First-principles data

crystal  space group  system  experiment  theory  remark  result
Sb3AsS3  R3m, no. 160  -  -  rSCAN  -  conduction-band effective mass 1.62 m₀
face-centered cubic rhodium  -  -  density 12.4 g/cm³ (fcc, 298 K), a = 3.81 Å (fcc)  GGA-PBE  -  theoretical density 12.14 g/cm³; nearest-neighbor distance averaged over all atoms 2.710 Å; lattice parameter a 3.832 Å; average distance from the Rh site to its 12 nearest neighbors 2.710 Å
paraelectric lithium niobate  R-3c, no. 167  -  volume 10.29 Å³/atom (diffraction)  r²SCAN  -  cell volume per atom 10.6 A^3/atom
La2RuInO6  Fm-3m, no. 225  -  -  LDA  doubtful  spin polarization near the Fermi level -29.83 %
ZrSi2N4  R3m, no. 160  -  -  GGA-PBEsol  -  lattice parameter a 5.725 Å; cell parameter along the c axis 15.34 Å; theoretical density 4.655 g/cm³; nearest-neighbor distance averaged over all atoms 1.858 Å
Pt5NiSi3  Amm2, no. 38  -3% biaxial (001) strain at constant perpendicular cell length  -  GGA-PBEsol  -  nearest-neighbor distance averaged over all atoms 2.363 Å; shortest bond length from Si to its first coordination sphere 2.298 Å; maximum first-shell Si–neighbour separation r_max 2.614 Å
Mo3Ir  Pm-3n, no. 223  -  -  GGA-PBEsol  -  cell volume per atom 15.1 A^3/atom
RuCo3Si8  C2/m  at 20 GPa  -  LDA  -  near-Fermi-level density of states (DOS, window half-width ≈ 0.4 eV) 0.370 states/eV per atom
ordered Mg0.5Cd0.5Sn0.5Ge0.5O3  R3, no. 146  -2% [1-100] uniaxial strain  -  HSE06@PBE  -  computed band gap 3.23 eV
zirconium disulfide  -  2D sheet  -  GGA-PBEsol  -  electron affinity 5.35 eV
Ga6PAs5  P3m1, no. 156  -  -  GFN1-xTB (tight binding)  -  bulk modulus B 58 GPa
CaF2  Fm-3m  -1% biaxial strain in the (001) plane  -  PET-OMat-S+D3(BJ) (machine-learned potential)  -  E_strained − E_unstrained 1.551 meV atom⁻¹; mean in-plane normal stress in the tension-positive convention -1.839 GPa
Mn2Fe2Co  Cm, no. 8  -  -  vdW-DF  doubtful  computed band gap 0.00 eV
ordered ZnSe0.5Te0.5  R3m, no. 160  +2% [0001] uniaxial strain  -  GGA-PBEsol  -  softest optical mode frequency at q = 0 (negative if unstable) 47.43 1/cm
Hf2ZrVO8  Cmmm  -  -  r²SCAN  -  lattice parameter a 6.687 Å; unit-cell edge length b 6.727 Å; cell parameter along the c axis 6.329 Å; theoretical density 7.315 g/cm³; nearest-neighbor distance averaged over all atoms 2.001 Å; shortest bond length from Zr to its first coordination sphere 2.065 Å
ordered Mg0.5Zn0.5O  P3m1, no. 156  -  -  LDA  -  total energy with respect to the Pmmn structure 15.03 meV atom⁻¹